Computed values

Compound, Space group, Case, expt., Theory, Remark, Result
plumbous oxide, Pmn2₁, "+1.6% equibiaxial strain in (010), other strain components zero", "unstrained PbO (P4/nmm): smallest direct gap = 2.84 eV (300 K, optical absorption)", GLLB-SC, -, calculated smallest direct gap 3.522 eV
alpha-molybdic anhydride, Pnma, under uniaxial strain of +1% in the [100] direction, "MoO3 (alpha, orthorhombic layered, Pnma): a = 3.962, b = 13.86, c = 3.697 Å (powder, Pbnm setting, diffraction, on the paper's own axes); unstrained MoO3 (molybdite, orthorhombic, Pnma): density = 4.692 g/cm³ (294 K)", rev-vdW-DF2, -, lattice constant a 14.28 Å; lattice constant b 3.700 Å; lattice constant c 3.899 Å; density 4.641 g/cm³; mean distance to the nearest neighbour 1.770 Å; shortest distance from Mo to its first shell of neighbours 1.684 Å
zinc blende gallium monoarsenide, -, -, "band gap = 1.42 eV (300 K, bulk)", GLLB-SC, -, calculated band gap 0.57 eV
Sn₂CuAu, P3m1, under uniaxial strain of +1% in the [0001] direction, -, r2SCAN, -, "density of states within about 0.4 eV of the Fermi level 0.317 states/eV per atom; uniaxial stress, positive in tension 1.408 GPa"
CdN₂, I4/mmm, -, -, LDA, doubtful, mean electron effective mass 4.13 m_e
Sn₂Fe₅HfGe₂, Cm, -, -, PBE, -, density 8.572 g/cm³; mean distance to the nearest neighbour 2.555 Å; lattice constant a 9.118 Å; lattice constant b 5.378 Å; lattice constant c 7.169 Å; β of the conventional cell 112.2 °
CuSc, Cmcm, -, -, PBE, doubtful, mean Fermi velocity 2.595 10⁵ m/s
Ti₅C₂N₃, R-3m, -, -, r2SCAN, -, formation energy -1.64 eV/atom
beta-quartz silicon(IV) oxide, -, under biaxial strain of +1.2% in the (10-10) plane, -, r2SCAN, -, "energy relative to the unstrained cell 2.539 meV/atom; mean in-plane stress, positive in tension 2.668 GPa"
NbW, Cmmm, -, -, PBE, without LO-TO splitting, highest zone-center phonon frequency 225 cm-1
Ni₃Fe, Cmmm, -, "Ni3Fe (Pm-3m): ordered moment = 2.75 μB (for Fe, neutron diffraction)", PW91, -, density of states within about 0.2 eV of the Fermi level 1.039 states/eV per atom; spin polarisation near the Fermi level -70.74 %; largest spin moment on one atom 2.772 μB
rock salt lithium bromide, Fm-3m, -, band gap = 7.95 eV (NaCl structure), PBE, -, calculated smallest direct gap 5.044 eV
gallium sesquitelluride, R-3m, -, -, PBE+D3(BJ), -, density of states within about 0.2 eV of the Fermi level 0.345 states/eV per atom
NiMnP₂S₆, -, "free-standing 2D crystal, -2% uniaxial strain along the shortest lattice vector", -, PBE, -, "largest spin moment on one atom 4.282 μB; energy relative to the unstrained cell 2.699 meV/atom; uniaxial stress, positive in tension -1.377 N/m"
molybdenum mononitride, P-62m, in the TaN lattice, -, PBEsol, -, mean distance to the nearest neighbour 2.050 Å; mean distance from the Mo site to its first shell of neighbours 2.133 Å
Mn₂PI, Cm, -, -, MACE-MPA-0 (machine-learned potential), doubtful, volume 20.8 Å³/atom
PtSnS₂Se₂, -, "free-standing 2D crystal, biaxially strained in plane by +2.4%", -, optB88-vdW, -, calculated smallest direct gap 1.197 eV
Sn7C, P-43m, "-4.5% biaxial strain in the (001) plane, other dimensions held", -, PET-OMat-S (machine-learned potential), without LO-TO splitting, highest zone-center phonon frequency 461 cm-1
ordered SnS₀.₅Se₀.₅Te, P3m1, -, -, rev-vdW-DF2, -, volume 27.9 Å³/atom
Ba2SrVO5, I4/mcm, -, -, PBE+U, -, formation energy -2.89 eV/atom
V2W5N7, Amm2, -, -, PET-MAD-S 1.6 (machine-learned potential), -, volume 9.8 Å³/atom
cubic perovskite barium metatitanate, -, under biaxial strain of -1.2% in the (111) plane, -, rigid-ion Morse (force field), -, "energy relative to the unstrained cell 4.503 meV/atom; mean in-plane stress, positive in tension -4.795 GPa"
Al₃PAsSb, P3m1, at 8 GPa, -, HSE06@PBE, -, calculated smallest direct gap 1.526 eV
SnZnPSb, I2₁2₁2₁, -, -, PBE, doubtful: it includes the strain energy of another functional's geometry, formation energy -0.08 eV/atom